Computed values

Within r2SCAN+rVV10, BeNH (#31) is found to have a formation energy of -0.8 eV per atom.
shandite-type Ni₃Sn₂S₂ (#166) was studied in r2SCAN, from the Fermi surface, where its mean plasma frequency equals 3.34 eV.
Within DFT (r2SCAN), Pb2MgWO6 (R3) is found to have a magnetic moment of 0.0 μB per atom.
ThPSe (#139) was studied in r2SCAN+rVV10, where its density equals 8.21 g/cm³, its cohesive energy equals 5.87 eV/atom and its states at Fermi level equals 0.264 per eV per atom.
Within Boltzmann equation in r2SCAN, TiO₂ (#139) (temperature: 300) is found to have a mean lattice thermal conductivity in r2SCAN at 300 K of 5.4 W/(m K), a lattice thermal conductivity in its worst direction at 300 K by the Boltzmann equation in r2SCAN of 4.55 W/(m K), a ratio of the best direction's lattice thermal conductivity to the worst's at 300 K by the Boltzmann equation in r2SCAN of 1.59, a mean width of the phonons, as a share of their frequency, at 300 K by the Boltzmann equation in r2SCAN of 4.2 % and a share of the lattice thermal conductivity that is tunnelling between modes at 300 K by the Boltzmann equation in r2SCAN of 14 %. Measurements on TiO2 (phase not stated) find a thermal conductivity of 8.4 W/(m K) (298 K).
RbClO2 (Cmcm) was studied in DFT (r2SCAN), where its density equals 3.17 g/cm³, its energy above competing phases equals 357 meV/atom and its cohesive energy equals 2.70 eV/atom.
Ba4PtHg3 (Im-3m) was studied in r2SCAN+rVV10, where its density equals 8.56 g/cm³, its energy above competing phases equals 71 meV/atom, its cohesive energy equals 2.75 eV/atom and its states at Fermi level equals 0.71 per eV per atom.
elpasolite Cs2NaLaCl6 (Fm-3m) was studied in r2SCAN+rVV10, where its formation energy equals -2.5 eV per atom. Measurements on it find a formation enthalpy of -2391 kJ/mol, or -2.478 eV/atom (ideal cryolite (elpasolite), cubic, single crystal, 298 K, solution calorimetry with thermochemical cycle).
LaLu₂Rh (#123) was studied in DFT (r2SCAN), where its highest vibration at Γ, without the longitudinal shift equals 130 cm⁻¹, its lowest optical vibration equals 58 cm⁻¹ and its frequency of La in step with its own copies equals 68 cm⁻¹.
Zn₂MoO₄(TeO₃) (#4) was studied in hybrid DFT (HSE06), where its computed least direct gap equals 4.80 eV.
Within DFT (r2SCAN), LuCuTeSe (#156) is found to have a density of 7.38 g/cm³, an energy above competing phases of 58 meV/atom and a cohesive energy of 4.42 eV/atom.
LaLuZn₂ (#225) was studied in DFT (r2SCAN), where its magnetic moment equals 0.0 μB per atom.
Sr₅Ta₄O₁₅ (#165) was studied in hybrid DFT (HSE06), where its computed band gap equals 4.9 eV. Experiment gives Sr5Ta4O15 (P-3m1) a band gap of 4.75 eV (powder).
Yb3InP (P4/mmm) was studied in DFT (r2SCAN), where its magnetic moment equals 0.0 μB per atom.
CaLaTc₄Si₄ (#123) was studied in a learned potential, quasi-harmonic to first order, on a structure that the potential relaxed and DFT didn't, where its mean linear thermal expansion at 300 K by a learned potential equals 6.7 10⁻⁶/K, its mean linear thermal expansion from 300 to 1000 K by a learned potential equals 7.2 10⁻⁶/K, its mean Grüneisen parameter at 300 K by a learned potential equals 1.25, its thermal pressure coefficient at 300 K by a learned potential equals 2.61 MPa/K, its thermal expansion along a at 300 K by a learned potential equals 1.6 10⁻⁶/K and its thermal expansion along b at 300 K by a learned potential equals 1.6 10⁻⁶/K.
Within DFT (r2SCAN), BaCuBiAs (I4/mmm) is found to have a volume of 28 Å³ per atom.
Within DFT (r2SCAN), Th₂AsS (#123) is found to have a volume of 25 Å³ per atom.
MgTi₂NH (#156) was studied in DFT (r2SCAN), where its density equals 3.77 g/cm³, its cohesive energy equals 4.51 eV/atom and its states at Fermi level equals 0.501 per eV per atom.
Within r2SCAN+rVV10 with independent particles and HSE06's gap, Rb2PtCl4 (P4/mmm) is found to have an electronic permittivity by independent particles of 2.93, a Abbe number of 34.9, a spread of the onset of absorption between polarisations of 0.42 eV, a limiting solar efficiency of a film 500 nm thick of 0.0 % and an absorption coefficient at 589 nm of 0.00 per μm.
LuCl₃ (#194) was studied in hybrid DFT (HSE06), where its computed least direct gap equals 4.80 eV.
Within r2SCAN+rVV10, Hg₃SbF₆ (#162) is found to have a volume of 16 Å³ per atom.
KAsF₆ (#148) was studied in r2SCAN+rVV10, where its density equals 3.59 g/cm³, its energy above competing phases equals -254 meV/atom and its cohesive energy equals 3.85 eV/atom.
Within DFT (r2SCAN), LiAgF₄ (#72) is found to have a density of 4.41 g/cm³ and a cohesive energy of 3.20 eV/atom.
Within DFT (r2SCAN), LuTaW₄ (#216) is found to have a density of 16.66 g/cm³, an energy above competing phases of 94 meV/atom, a cohesive energy of 7.33 eV/atom and a states at Fermi level of 0.33 per eV per atom.